When a sheet of GaSe (two layers, parallel, Se over a deeper Se) is calculated with PBEsol+D3(BJ), the calculated energy gap is 1.35 eV. We ran WC on Au4K2AsP (C2) (3/3 superlattice) and found that its calculated energy gap is 0.81 eV. When AuAlSn (P42/mmc) (1 + 1 superlattice) is calculated with WC, the calculated energy gap is 0.00 eV. When scheelite-type BaWO4 (I41/a) is calculated with hybrid DFT (HSE06) (remark: doubtful: the pseudopotential, basis or grid may have caused an error), the calculated energy gap is 5.84 eV. We ran DFT (r2SCAN) on Hf3Zr3GeBi2 (P-6) (1/1 superlattice) and found that its calculated energy gap is 0.00 eV. When Ba2OTe (P4/nmm) is calculated with WC, the calculated energy gap is 1.49 eV. Experiment gives it an optical gap of 2.93 eV (for light polarised perpendicular to c, at an unstated temperature, by optical absorption, on a thin flake of a single crystal). When a sheet of GeP (2L, θ = 0°, P aligned over a deeper P atom) is calculated with DFT (r2SCAN), the calculated energy gap is 1.05 eV. We ran DFT-PBEsol on Ni2VHfGe2 (Pmm2) (2/2 superlattice) and found that its calculated energy gap is 0.00 eV. When RbZnAs (P63/mmc) is calculated with DFT (r2SCAN), the calculated energy gap is 0.73 eV. When In4TeS (C2/m) (2/2 superlattice) is calculated with hybrid DFT (HSE06), the calculated energy gap is 0.00 eV. When Ge2HfZrO6 (Pc) (2 + 2 superlattice) is calculated with hybrid DFT (HSE06), the calculated energy gap is 4.71 eV. We ran HSE12 on Hf3Zr3FeSe2 (P-62m) (1 + 1 superlattice) and found that its calculated energy gap is 0.00 eV. When RhCoNb6 (Pm-3) (1/1 superlattice) is calculated with r2SCAN+rVV10, the calculated energy gap is 0.00 eV. We ran DFT-PBEsol on SnGeO4 (Cmmm) and found that its calculated energy gap is 0.93 eV. We ran HSEsol on a sheet of TaSe2 (two layers, parallel, Se over a deeper Se) and found that its calculated energy gap is 0.00 eV. We ran DFT-PBEsol on rock-salt VC (Fm-3m) and found that its calculated energy gap is 0.00 eV. As measured, it has a band gap of 0 eV (NaCl type, a metal, no gap). We ran hybrid DFT (HSE06) on Zn2Sc3Y3N2 (R-3m) (1/1 superlattice) and found that its calculated energy gap is 0.00 eV. We ran GFN1-xTB (tight binding) on PbSiGe6C2 (Imm2) (1 + 1 superlattice) (remark: doubtful: it relaxed to a cell whose proportions differ from the given one's by over 8%) and found that its calculated energy gap is 0.00 eV. We ran DFT-PBEsol on NbRuCoAl (F-43m) and found that its calculated energy gap is 0.00 eV. We ran MS1 on ZnCoFeSi (Pmma) (2/2 superlattice) and found that its calculated energy gap is 0.00 eV. When Pt3Pd3Nb2 (Pmmn) (2/2 superlattice) is calculated with BEEF-vdW, the calculated energy gap is 0.00 eV. We ran hybrid DFT (HSE06) on Cd3S2Se (Cc) and found that its calculated energy gap is 1.88 eV. We ran DFT-PBEsol on MgCa3N (Pm-3m) and found that its calculated energy gap is 0.00 eV. When LaFeGe3 (I4mm) is calculated with PBEsol+DMFT, the calculated energy gap is 0.00 eV. We ran rMS-RPBEl on GaHf2 (I4/mcm) and found that its calculated energy gap is 0.00 eV. When it is measured, the band gap is 0 eV (C16 (Al2Cu type), a metal, no gap). We ran GW (G0W0 from r2SCAN) on CaSrO2 (P-3m1) (3/3 superlattice) and found that its calculated energy gap is 5.24 eV. We ran GW (G0W0 from HSE06) on Nb2NaKO6 (Pmma) (2/2 superlattice) (remark: doubtful: differences from other cells or methods may come from unequal k-meshes, smearings or other settings) and found that its calculated energy gap is 3.09 eV. When SnSiO4 (I-4m2) is calculated with LAK, the calculated energy gap is 2.93 eV. When CuAuPtFe (I-4m2) is calculated with WC, the calculated energy gap is 0.00 eV. We ran DFT-PBEsol on K2Tl2SeS (P2_1/c) (2/2 superlattice) and found that its calculated energy gap is 1.07 eV. We ran DFT-PBEsol on Hf2Zn (I4/mmm) and found that its calculated energy gap is 0.00 eV. When B11 AuTi is calculated with hybrid DFT (HSE06), the calculated energy gap is 0.00 eV.